Calculated properties

GaAl3N4 [#156], (0001)-plane biaxial strain: +3%, cell clamped out of plane | GW (G0W0@PBE) | computed electronic band gap 4.33 eV [expt.: Al0.75Ga0.25N (alloy, wurtzite, P63mc): band gap 5.25 eV (film, 300 K, deep-UV photoluminescence)]
Al2PAs [#8] | r2SCAN | computed electronic band gap 1.79 eV
spinel MnRh2O4, (001)-plane biaxial strain: +2.4%, cell clamped out of plane | PBEsol | computed electronic band gap 0.57 eV
WMoS3Se [#156], under +6.75% shear between [1-100] and [11-20] | PBE+D3(BJ) | computed electronic band gap 0.75 eV
Sn3SeTe2 [#164] | rSCAN | computed electronic band gap 0.00 eV
ZrI4 [#13], -1.2% uniaxial deformation along [100] | LDA | computed electronic band gap 1.60 eV
CdZn2SSe2 [#8], uniaxially strained by +1% along [100], zero transverse strain | PBE | computed electronic band gap 0.91 eV
c-BN | HSE06 | computed electronic band gap 5.90 eV [expt.: band gap 6.27 eV (β, indirect)]
K5AgS3 [P-62m] | PBE | computed electronic band gap 1.18 eV
CoNiAl2 [#123], at 1.5 GPa | PBE | computed electronic band gap 0.00 eV
Ti3Ta2Nb2N7 [#160] | PBE | computed electronic band gap 0.00 eV
Hg [#191], -0.8% uniaxial deformation along [0001] | LDA | computed electronic band gap 0.00 eV [expt.: unstrained Hg (solid, R-3m): band gap 0 eV (a metal, no gap)]
MnNiO2 [I41/amd] | PBEsol | computed electronic band gap 0.00 eV
NaH2As3O9 [P-1], -1% biaxial strain in the (001) plane | r2SCAN+rVV10 | computed electronic band gap 3.42 eV
GeTiO4 [#149], -0.5% biaxial strain parallel to (0001) | HSEsol | computed electronic band gap 5.66 eV
SiGeN2O [#4], +2% biaxial strain parallel to (100) | GW (G0W0@PBE) | computed electronic band gap 5.67 eV
SnGeSe2, two-dimensional crystal, uniaxial strain of +0.8% in the sheet plane, transverse to the shortest primitive vector | PBE (remark: doubtful: the k-points may have missed a band edge, or a crossing of bands) | computed electronic band gap 1.06 eV
t-ZrO2, uniaxially strained by +2% along [100], zero transverse strain | HSE06@PBE | computed electronic band gap 5.91 eV [expt.: unstrained ZrO2 (tetragonal, P42/nmc): band gap 5.8 eV]
Ti3Pd3GeSi2 [P-62m], -2.4% biaxial strain in the (0001) plane | r2SCAN | computed electronic band gap 0.00 eV
YN [#187] | r2SCAN | computed electronic band gap 0.19 eV [expt.: YN (Fm-3m): band gap 1.5 eV]
LiZnPS4 [#82], -1.5% biaxial strain parallel to (001) | PBE0@PBE | computed electronic band gap 4.57 eV [expt.: unstrained LiZnPS4 (I-4): band gap 3.38 eV (powder, optical gap)]
HfSiO4 [#69] | HSE06@PBE | computed electronic band gap 5.92 eV [expt.: HfSiO4 (amorphous): band gap 6.0 eV]
GaAlO3 [R3c] | HSE06@PBE | computed electronic band gap 5.31 eV [expt.: GaAlO3 (alloy, R-3c): band gap 6.45 eV (film, XPS energy-loss onset)]
Ga3PAs2 [#25], (100)-plane biaxial strain: +3%, cell clamped out of plane | HSE06@PBE | computed electronic band gap 1.08 eV
NbMoS2Se2 [P-6m2] | PBE | computed electronic band gap 0.00 eV
cubic SrTiO3 [#221] | HSE06 | computed electronic band gap 3.24 eV [expt.: band gap 3.2 eV (bulk)]
Sr3O2Se [#164] | HSE06@PBE | computed electronic band gap 2.63 eV
GeSi3 [P21/m] | LDA | computed electronic band gap 0.19 eV
MnO [#166], -3% biaxial strain parallel to (0001) | PBE | computed electronic band gap 0.98 eV [expt.: unstrained MnO (Fm-3m): band gap 3.7 eV]
B1 MgTe, (001)-plane biaxial strain: +1.5%, cell clamped out of plane | r2SCAN | computed electronic band gap 0.91 eV [expt.: unstrained MgTe (zincblende, F-43m): band gap 3.4 eV (direct, low temperature)]
Mg3CdZn4O8 [#6], -1.5% biaxial strain parallel to (001) | PBE | computed electronic band gap 1.25 eV
Nb2CN [#129], +4.5% uniaxial deformation along [001] | AM05 | computed electronic band gap 0.00 eV